Calculated properties

Compound & Space group & Case & Functional & Remark & Volume [Å³/atom] & measured \\
\hline
BaMoS4 & I41/a & - & r2SCAN meta-GGA & - & 29 & - \\
Mo3NbW2Ag2 & Pmm2 & at 3 GPa & HSE12 & doubtful: it relaxed to a cell whose proportions differ from the given one's by over 8% & 16 & - \\
C6H4O4 & P21/c & - & HSE06+D3 & - & 10 & - \\
W2GaC & P63/mmc & - & r2SCAN meta-GGA & - & 13 & - \\
TlPbGeO3F & P-6m2 & at 5 GPa & DFT-LDA & - & 17 & - \\
TiPtSe2Te2 & P3m1 & -3% uniaxial strain along [1-100] & rev-vdW-DF2 & - & 24 & - \\
hcp Ru & P63/mmc & +1.6% biaxial strain in the (0001) plane & SCAN & - & 14 & unstrained Ru (P63/mmc): volume 13.57 Å³/atom (diffraction) \\
SrCu2GeSe4 & I-42m & - & DFT (PBEsol) & - & 23 & - \\
Sn3Bi2Se6 & P-31m & - & r2SCAN-L & - & 30 & - \\
FeGa2Al6 & P-62m & spins up-up-down & DFT-LDA & - & 15 & - \\
LaPt2Ge2 & P4/nmm & - & PET-OMAD-S (machine-learned potential) & - & 19 & - \\
Ga4PAsBiSb & Pm & - & r2SCAN meta-GGA & - & 26 & - \\